Calculated properties

- HfGe$_{4}$SiN$_{8}$ (space group R3m, rhombohedral), neutral missing Ge atom (v$_\text{Ge}$) (4-fold site), 28-atom cell: HSE06 theoretical gap between filled and empty levels 0.000 eV
- Mg2LaY2 (space group Cmcm), (001) surface, 8.2 Å film: PBEsol work function 3.42 eV
- Hf3Se (space group Cmcm), (110) surface, 10.1 Å film: PBEsol surface energy 1.87 J/m²
- PtBi2 (space group Pnnm): SevenNet-l3i5 (machine-learned potential) volume 27.5 Å³ per atom [observed: PtBi2 (Pa-3): volume 25.09 Å³/atom (diffraction)]
- Ge$_{2}$PtSe$_{2}$Te$_{2}$ (space group C2/m, monoclinic), nanosheet, 2 layers: r2SCAN+rVV10 electron affinity 4.86 eV
- TaHf$_{4}$Se$_{5}$Te$_{5}$ (space group P3m1, trigonal), Bi-on-Hf substitution (Bi$_\text{Hf}$) (site 4 of 4), 1 in 12: optB88-vdW density of states within about 0.4 eV of the Fermi level 0.305 states/eV per atom
- scandium monosilicide (space group Pnma, orthorhombic): HSE06 theoretical band gap 0.00 eV [observed: ScSi (Cmcm): band gap 0 eV (metallic, no gap)]
- Al$_{2}$BiTiO$_{6}$ (space group R3, rhombohedral), neutral missing O atom (v$_\text{O}$) (site 2 of 2), 40-atom cell: r2SCAN+D3(BJ) spin polarisation near the Fermi level 98.46 %, net spin moment of the cell 4 μB, largest spin moment on one atom 0.770 μB
- Al$_{2}$In$_{2}$AsSb$_{3}$ (space group Pm, monoclinic), Ga-on-In substitution (Ga$_\text{In}$) (next to 4 Sb), 1 in 8: HSE06 theoretical widest gap near the Fermi level 0.521 eV, theoretical gap between filled and empty levels 0.521 eV
- α-PbO2-type magnesium difluoride: DD-r2SCANH theoretical widest gap near the Fermi level 13.62 eV, theoretical gap between filled and empty levels 13.62 eV [observed: MgF2 (P42/mnm): band gap 12.4 eV (reflectance)]
- Hf$_{2}$Ti$_{3}$C$_{2}$N$_{3}$ (space group R-3m, rhombohedral), neutral H interstitial (H$_\text{i}$), 40-atom cell: r2SCAN+SOC density of states within about 0.4 eV of the Fermi level 0.312 states/eV per atom
- Sc2AlN3 (space group P21/m), (100) surface, 16.0 Å film: r2SCAN theoretical band gap 0.00 eV